DFT results

| Formula | Space group | Case | experiment | Method | Remark | Result |
|---|---|---|---|---|---|---|
| TaAu3 | Pmmn | - | - | rMS-RPBEl | doubtful: it includes the strain energy of another functional's geometry | formation energy from the elements -0.09 eV per atom |
| ZrSi2 | Cmcm | -3% biaxial strain in the (001) plane | unstrained ZrSi2 (Cmcm): volume = 16.79 Å³/atom (diffraction) | HSE06 | - | volume per atom 15.8 Å³ per atom |
| VWB4 | Immm | - | - | PBEsol | - | volume per atom 8.2 Å³ per atom |
| hexagonal HfB2 | - | -1.5% uniaxial strain along [11-20] | unstrained HfB2 (P6/mmm): volume = 9.90 Å³/atom (diffraction) | PET-OMAD-S (machine-learned potential) | - | volume per atom 9.7 Å³ per atom |
| Li2PdCu9 | P-3m1 | - | - | PBEsol | - | ρ 8.164 g/cm3; ⟨dNN⟩ 2.526 Å; a 5.103 Å; unit cell dimension c 6.243 Å; avg. distance from Pd to its 12 NNs 2.565 Å; avg. distance from Li to its 12 NNs 2.544 Å |
| SiGe9 | I-4m2 | -1.6% uniaxial strain along [110] | - | LDA | - | lowest optical phonon frequency at Γ (imaginary shown as negative) 64.65 cm^-1 |
| MgZrGa2 | P4/mmm | - | - | LDA | - | density of electronic states g(E) within roughly 0.2 eV on either side of the Fermi level 0.321 states/eV per atom; ⟨vF⟩ 6.862 10⁵ m/s |
| TlO3Cl | R3m | - | - | WC | - | volume per atom 16.4 Å³ per atom |